First-principles data

formula & symmetry & case & experiment & theory & result \\
\hline
CoO & Pm$\bar{3}$n, No. 223 & - & CoO (Fm-3m): bulk modulus = 190.5 GPa (298 K) & r2SCAN+U & bulk modulus K 116 GPa \\
CuZn & Pmma, No. 51 & spin-paired calculation & CuZn (Pm-3m): volume = 12.77 Å³/atom (diffraction) & DFT (r2SCAN) & atomic volume 12.4 Å3/atom \\
CaCuO$_2$ & C2/m, No. 12 & - & CaCuO2 (P4/mmm): ordered moment = 0.51 μB (for Cu) & r2SCAN+U & maximum local moment m$_{max}$ 0.66 Bohr magnetons; magnetization 0.00 T; energy by which FM order is favored over the best competing order -3 meV per magnetic atom \\
TiWO$_5$ & P2$_1$, No. 4 & - & - & r2SCAN+rVV10 & theoretical density 6.60 g/cm³; energy above the convex hull of competing phases 23 meV/atom; cohesion energy 6.70 eV per atom \\
PtSiO$_4$ & P$\bar{1}$, No. 2 & - & - & DFT (r2SCAN) & calculated bandgap energy 1.80 eV \\
(130)-oriented V$_4$BeC$_4$ surface & I4/m, No. 87 & - & - & DFT-PBEsol & surface energy γ 1.76 J/m2 \\
MgNiFeSnSe$_4$ & Pmmn, No. 59 & - & - & r2SCAN+rVV10 & formation enthalpy -0.58 eV per atom \\
clinopyroxene MgGeO$_3$ & C2/c, No. 15 & - & MgGeO3 (Pbca): optical gap = 5.68 eV (polycrystal, 295 K, diffuse reflectance) & DFT (r2SCAN) & calculated bandgap energy 3.45 eV \\